Calculated properties

ZnIr₂B₂ (No. 139), -1.2% biaxial strain in the (001) plane
functional: DFT (PBE)
(001) out-of-plane strain: 1.317 %

BeZnS$_2$ (beryllium zinc sulfide) (#160)
functional: DFT (PBEsol)
volume per atom: 16.7 Å3/atom

GeSiO4 (P63mc)
functional: HSE06@PBE
calculated bandgap energy: 6.23 eV

rock-salt LaP (#225)
functional: RPBE
volume per atom: 28.5 Å3/atom
measured: volume 27.18 Å³/atom (diffraction)

CdSnO3 (Pnma)
functional: DFT (PBEsol)
calculated E$_g$^dir: 0.829 eV
measured: optical gap 3.0 eV (at an unstated temperature)

Be$_2$Ge (beryllium germanide) (#225)
functional: PBE+D3(BJ)
density of states within about 0.2 eV of the Fermi energy: 0.077 states/eV per atom

TaSiCSn (#8), at 0.5 gigapascals
functional: DFT (PBEsol)
density of states within about 0.4 eV of the Fermi energy: 0.360 states/eV per atom

ZnCdSSe (Pm), -1% uniaxial strain along [010]
functional: r2SCAN meta-GGA
calculated E$_g$^dir: 1.364 eV
measured: Cd0.5Zn0.5S0.5Se0.5 (wurtzite, P63mc): band gap 2.43 eV (film, 300 K, optical transmission)